First-principles data

At the GGA-PBEsol level, the (100) face of orthorhombic TiTa (space group Cmmm) (6.5-Å-thick slab) shows a nearest-neighbor distance averaged over all atoms of 2.727 Å, a geometric slab thickness excluding atomic radii of 4.686 Å and a shortest interatomic contact of 2.713 Å.
According to r²SCAN, the (001) face of pyrite-type nickel disulfide (space group Pa-3) (8.3-Å-thick slab) has a density of states N(E) averaged over approximately EF ± 0.2 eV of 0.615 states/eV per atom.
According to BLYP, neutral interstitial H in rutile (titania) (periodic cell with 24 atoms) (remark: doubtful) has a total magnetization of the cell of 0.023 μ_B and a largest local magnetic moment (spin contribution) of 0.004 μ_B.
At the GGA-PBE level, the (110) face of sinoite (disilicon dinitride oxide) (18.9-Å-thick slab) shows a conduction band minimum below the vacuum level of 3.02 eV.
At the MS2 level, a neutral Ge vacancy (site 2 of 4) in Ge5Si (space group P21) (24-atom cell) shows a calculated HOMO-LUMO gap of 0.000 eV.
At the PBE0 level, a neutral Cs vacancy defect in cubic CsK3IBr3 (space group Pm-3m) (periodic cell with 32 atoms) shows a total magnetization of the cell of 1 μ_B.
At the MACE-MPA-0 (machine-learned potential) level, a neutral Zr-on-Pb antisite (site 2 of 2) in Pb2ZrTiO6 (space group P4mm) (30-atom cell, from the pure elements) shows a formation energy E_f of -2.56 eV.
According to GGA-PBEsol, a neutral Si vacancy defect (next to 3 As and 1 P) in monoclinic Be2Si2As3P (space group Pm) (periodic cell with 32 atoms) has an average nearest-neighbor outward relaxation at the defect site of -0.181 Å and a largest displacement magnitude among host-lattice atoms of 0.303 Å.
As measured, NaInS2 (R-3m) has a volume of 20.76 Å³/atom (diffraction). At the PET-OMAD-S (machine-learned potential) level, rhombohedral NaInS2 (space group R-3m) shows a mean atomic volume of 20.8 A^3/atom.
According to GGA-PBEsol, Heusler MnCo2Sb (space group Fm-3m) has a lattice parameter a of 5.931 Å, a mass per unit volume of 9.379 g/cm^3, a nearest-neighbor distance averaged over all atoms of 2.568 Å and a shortest interatomic contact of 2.568 Å.
At the r²SCAN level, a neutral O interstitial in IrO2 (space group P42/mnm) (24-atom cell) shows a density of states N(E) averaged over approximately EF ± 0.4 eV of 0.454 states/eV per atom.
According to GGA-PBEsol, a neutral F vacancy defect in rhombohedral rubidium hexafluoroantimonate (space group R-3) (periodic cell with 24 atoms) has a total magnetization of the cell of 1 μ_B and a largest local magnetic moment (spin contribution) of 0.272 μ_B.
According to GGA-PBE, Sb substituting for Te (site 4 of 8) in WMoTe4 (space group Pm) (1 in 16) (remark: doubtful: the k-mesh, or the interpolation on it, may be too coarse) has a density of states N(E) averaged over approximately EF ± 0.4 eV of 0.327 states/eV per atom.
Measurements on GaAlO3 (alloy, R-3c) find a band gap of 6.45 eV (film, XPS energy-loss onset). At the PBE+D3 level, the (001) surface of monoclinic GaAlO3 (space group C2/m) (5.5 Å film) shows a calculated minimum direct band gap of 2.394 eV.
At the r²SCAN level, substitutional C on the N site (site 3 of 4) in monoclinic Y6InAlN8 (space group C2/m) (C doping level: 6.25%) shows a total magnetization of the cell of 1 μ_B and a largest local magnetic moment (spin contribution) of 0.403 μ_B.
In experiments on bulk BN (hexagonal, P63/mmc), the band gap is 6.0 eV (direct). According to non-SCC DFTB+LJ (tight binding), the (10-10) face of w-boron nitride (6.6-Å-thick slab) has a calculated energy gap of 3.77 eV.
According to r²SCAN, the (100) face of tetragonal tetrapalladium sulfide (space group P-421c) (7.7-Å-thick slab) has a WF of 4.95 eV.
At the revPBE level, the (11-20) face of trigonal MoSi3C4 (space group P3m1) (6.2-Å-thick slab) shows a conduction band minimum below the vacuum level of 4.26 eV.
According to GGA-PBE, Hf2VN3 (space group P-3m1) has a density of states N(E) averaged over approximately EF ± 0.4 eV of 0.482 states/eV per atom.
At the LDA+U level, rhombohedral TiCrI6 (space group R3) shows a net spin moment of 0.50 μB per atom.
At the GGA-PBE level, Hf5ZrC2N4 (space group Cmmm) shows a mean atomic volume of 12.0 A^3/atom.
According to GGA-PBEsol, the (010) face of orthorhombic TaWO4 (space group Cmmm) (10.6-Å-thick slab) has a WF of 4.60 eV.
According to GGA-PBEsol, monoclinic CoPtNi6Si8 (space group Pm) has a mass per unit volume of 7.095 g/cm^3, a nearest-neighbor distance averaged over all atoms of 2.280 Å, a lattice parameter a of 5.161 Å, a unit-cell parameter b of 3.349 Å, a lattice constant c of 11.25 Å and an angle between the a and c axes of the conventional cell of 90.21 °.
At the PET-OMat-S+D3(BJ) (machine-learned potential) level, HfVO4 (space group P21) shows a lowest q = 0 optical phonon frequency ν_opt (minus sign if imaginary) of 137.0 cm-1.
According to GGA-PBEsol, YAl4N5 (space group C2/m) has a formation energy from the elements of -1.29 eV/atom.
According to PBE+D3(BJ), the (110) face of cubic Li2ZnGe (space group F-43m) (8.6-Å-thick slab) has a density of states N(E) averaged over approximately EF ± 0.2 eV of 0.101 states/eV per atom.
In experiments on Ni (Fm-3m), the saturation moment per atom is 0.61 μB (fcc, 0 K). According to r²SCAN, cubic nickel (space group Fm-3m) has a net spin moment of 0.74 μB per atom.
According to GGA-PBE, the (100) face of orthorhombic hafnium germanate (space group Cmmm) (13.1-Å-thick slab) has a surface energy σ of 0.79 J m⁻².
At the HSE06@PBE level, the (100) face of orthorhombic HZO (space group Cmmm) (13.7-Å-thick slab) shows a calculated minimum direct band gap of 5.627 eV.
At the r²SCAN level, HfZrW3Ti3Si8 (space group Pmm2) shows a density of states N(E) averaged over approximately EF ± 0.4 eV of 0.485 states/eV per atom.
According to GGA-PBE, the (11-20) face of trigonal Ge3Si2C3 (space group P3m1) (4.9-Å-thick slab) has a WF of 4.51 eV.
According to PET-OMat-S+D3(BJ) (machine-learned potential), monoclinic In2GaAs2Sb (space group Cm) has a mean atomic volume of 28.6 A^3/atom.